HSE06 predicts that BeCd3Te3S (space group Cm) has a theoretical band gap of 1.85 eV.
HSE06 gives Cd5S4Se (space group #8) (+4.5% uniaxial strain along [010], other dimensions held) a mean distance to the nearest neighbour of 2.587 Å, a shortest distance from S to its first shell of neighbours of 2.573 Å and a longest distance from S to its first shell of neighbours of 2.609 Å.
HSE06 predicts that TaNbMoNi (space group #216) (on the lattice of TaNbMoRh) has a theoretical band gap of 0.00 eV.
PET-OMAD-S+D3(BJ) (machine-learned potential) predicts that TlNaS (space group #129) (remark: doubtful: the cell is unstable against strain in DFT) has an elastic constant C11 of 52.81 GPa, an elastic constant C12 of 21.89 GPa, an elastic constant C13 of 23.09 GPa, an elastic constant C33 of 67.44 GPa and an elastic constant C44 of -6.78 GPa.
PBEsol gives SrLaCo (space group Cmcm) (remark: without LO-TO splitting) a top optical phonon of 183 cm-1.
LDA predicts that HfWSi (space group Ima2) has a theoretical band gap of 0.00 eV.
PET-OMat-S (machine-learned potential) predicts that Y4AsP2Se (space group P2/m) (+0.75% biaxial strain in the (001) plane) has a lowest optical phonon at the zone centre (negative if imaginary) of 97.97 cm⁻¹.
LDA predicts that CdI2-type SiS2 (+3% biaxial strain in the (0001) plane, other dimensions held) (remark: without LO-TO splitting) has a top optical phonon of 540 cm-1. Experiment gives unstrained SiS2 (bulk chain structure of edge-sharing tetrahedra, Ibam) a highest zone-centre phonon of 630 cm⁻¹ (Raman).
optB88-vdW+SOC predicts that CrNi3S4 (space group #215) has a theoretical band gap of 0.00 eV.
r2SCAN predicts that RbK2Bi (space group #225) (remark: without LO-TO splitting) has a top optical phonon of 109 cm-1.
B3LYP gives InGa3AlAs5 (space group #160) (remark: without LO-TO splitting) a top optical phonon of 362 cm-1.
PET-MAD-S 1.6 (machine-learned potential) gives InAl3O6 (space group #148) a shear modulus (Hill average) of 114.8 GPa, a Young's modulus (Hill average) of 287.7 GPa, an elastic constant C11 of 431.2 GPa, an elastic constant C12 of 145.1 GPa, an elastic constant C13 of 76.76 GPa and an elastic constant C33 of 324.8 GPa.
HSE03 predicts that BaMgCO3F2 (space group #176) has a theoretical smallest direct gap of 7.552 eV.
MN15-L gives HgP2 (space group #33) (+1.5% uniaxial strain along [001], other dimensions held) a theoretical smallest direct gap of 1.782 eV.
PET-OMAD-S (machine-learned potential) predicts that Lu4Cu4O4SSe3 (space group #99) (remark: doubtful: it relaxed to a cell whose proportions differ from the given one's by over 8%) has an elastic constant C44 of 12.99 GPa, a Poisson's ratio (Hill average) of 0.355, a longitudinal speed of sound in a polycrystal of 3.681 km/s, a transverse speed of sound in a polycrystal of 1.743 km/s and an elastic Debye temperature of 236.3 K.
LDA predicts that moncheite (PtTe2) has a density of states within about 0.2 eV of the Fermi level of 0.428 states/eV per atom and a mean Fermi velocity of 6.018 10⁵ m/s.
HSE06 gives Zn5S3Te2 (space group C2) (remark: without LO-TO splitting) a top optical phonon of 305 cm-1.
HSE06 predicts that RbAg3Te2 (space group #164) has a theoretical smallest direct gap of 2.723 eV.
MACE-MPA-0 (machine-learned potential) gives Fe3Zn (space group #123) a volume of 12.2 Å³/atom.
r2SCAN predicts that CdHgSe2 (space group #115) (at 8 GPa) has a lowest optical phonon at the zone centre (negative if imaginary) of -28.11 cm⁻¹.
PBEsol gives TiNbMoCu (space group #216) a density of states within about 0.2 eV of the Fermi level of 0.995 states/eV per atom, a mean Fermi velocity of 3.408 10⁵ m/s, a shear modulus (Hill average) of 51.30 GPa, a Young's modulus (Hill average) of 140.9 GPa, an elastic constant C11 of 228.3 GPa and an elastic constant C12 of 163.9 GPa.
PBEsol predicts that Ca2SrCl6 (space group P-62m) (on the lattice of Ca2SrBr6) has a lowest optical phonon at the zone centre (negative if imaginary) of -106.7 cm⁻¹.
PBEsol predicts that V3Nb3Pt2 (space group #25) (on the lattice of Ta3Nb3Pt2) has a theoretical band gap of 0.00 eV.
HSE06 predicts that Ba2SrPbS4 (space group #10) (on the lattice of Ba2SrPbSe4) has a theoretical smallest direct gap of 3.170 eV.
HSE06+D3 predicts that SiBiSe3 (space group #162) (on the lattice of SiBiTe3) has a mean distance to the nearest neighbour of 2.461 Å and a mean distance from the Se site to its first shell of neighbours of 2.324 Å.
HSE06 gives Cs2AgScCl6 (space group #225) a theoretical smallest direct gap of 4.971 eV.
r2SCAN predicts that Fr2AsCl5 (space group I4mm) (+0.75% biaxial strain in the (001) plane) (remark: without LO-TO splitting) has a top optical phonon of 365 cm-1.
r2SCAN gives TiAu2 (space group I4/mmm) a net moment of 0.18 μB/atom.
LDA gives BaSrAuGa (space group R3m) a volume of 34.7 Å³/atom.
rSCAN gives MgHf2O5 (space group #63) (remark: doubtful: it includes the strain energy of another functional's geometry) an energy of formation of -3.68 eV/atom.
PET-OMAD-S (machine-learned potential) gives IrAl5 (space group #47) (+2.4% biaxial strain in the (010) plane) a lowest optical phonon at the zone centre (negative if imaginary) of 108.0 cm⁻¹.
HSE06 predicts that CdMg3S4 (space group #166) has a theoretical smallest direct gap of 3.308 eV.